Computed values

## CaY2AlO (space group P4/mmm)
HSE06 results
calculated band gap: 0.00 eV

## Cd$_{2}$Si$_{2}$PAs$_{3}$ (space group C2, #5)
HSE06 results
calculated band gap: 1.73 eV

## K2AlInO4 (space group P2/m), on the lattice of K2ScInO4
HSE06 results
calculated band gap: 3.69 eV

## LaZrAs (space group P4/nmm, #129)
HSEsol results
calculated band gap: 0.00 eV

## B$_{2}$NP (space group P-4m2, #115)
LDA results
calculated band gap: 0.50 eV

## GdOH (space group P4/nmm, #129)
PBEsol results
calculated band gap: 1.07 eV

## tantalum hemicarbide (space group P-31m, #162)
rSCAN results
calculated band gap: 0.00 eV
experimental value: Ta2C (hexagonal L'3 type, P63/mmc): band gap 0 eV (a metal, no gap)

## ZnBeSe$_{2}$ (space group I-42d, #122)
DD-r2SCANH results
calculated band gap: 4.08 eV

## germanium dioxide (space group Pna2$_{1}$, #33), +1% strain applied along the [100] axis
LDA results
calculated band gap: 3.60 eV
experimental value: unstrained GeO2 (rutile, P42/mnm): band gap 4.6 eV (single crystal, spectroscopic ellipsometry)

## CaCoAuGe$_{2}$ (space group F222, #22)
optB86b-vdW results
calculated band gap: 0.00 eV

## ordered SnS0.25Se0.25Te0.5 (space group Pmm2, orthorhombic), in the Pb4SSeTe2 lattice
r2SCAN results
remark: doubtful: the gap is so narrow that the bands may be crossed or inverted
calculated band gap: 0.12 eV

## CsRb$_{4}$I$_{4}$Cl (space group Immm, #71)
r2SCAN results
calculated band gap: 4.38 eV

## Hg3SSeTe (space group P3m1, trigonal)
B1WC results
calculated band gap: 0.00 eV

## TiAgZnIn (space group P4mm)
HISS results
calculated band gap: 0.00 eV

## Ti$_{2}$MoSi$_{6}$ (space group C222, #21)
HSE06 results
calculated band gap: 0.00 eV

## Ba$_{2}$SrMn$_{2}$O$_{8}$ (space group R-3m, #166), +1.5% equibiaxial strain in (0001)
r2SCAN+rVV10 results
calculated band gap: 1.70 eV

## YTiHfIr$_{2}$ (space group I-4m2, #119), same cell size and shape as YTiNbIr$_{2}$
HSE12 results
calculated band gap: 0.00 eV

## GaAl$_{4}$PSb$_{4}$ (space group R3m, #160), +2% equibiaxial strain in (0001)
WC results
remark: doubtful: the gap is so narrow that the bands may be crossed or inverted
calculated band gap: 0.14 eV

## YAgPb$_{2}$S$_{4}$ (space group P2/m, #10), same cell size and shape as YAgSn$_{2}$S$_{4}$
RS-DDH results
calculated band gap: 1.57 eV

## ordered LiTe$_{0.5}$S$_{0.5}$ (space group Cm, #8)
evGW0@r2SCAN results
calculated band gap: 2.17 eV

## zircon (ZrSiO$_{4}$), +1% equibiaxial strain in (110)
HSE06 results
calculated band gap: 6.41 eV
experimental value: unstrained ZrSiO4 (body-centred tetragonal, I41/amd): band gap 6.5 eV (approximate)

## B$_{4}$PAs$_{2}$Sb (space group R3m, #160), +1% equibiaxial strain in (11-20)
r2SCAN results
calculated band gap: 0.61 eV

## chalcopyrite silver gallium telluride
HSE12s results
calculated band gap: 1.28 eV
experimental value: band gap 1.32 eV

## ilmenite-type LiNbO3 (space group R-3), +2% biaxial strain in the (11-20) plane, other dimensions held
LDA results
calculated band gap: 3.99 eV
experimental value: unstrained LiNbO3 (trigonal, R3c): band gap 4.0 eV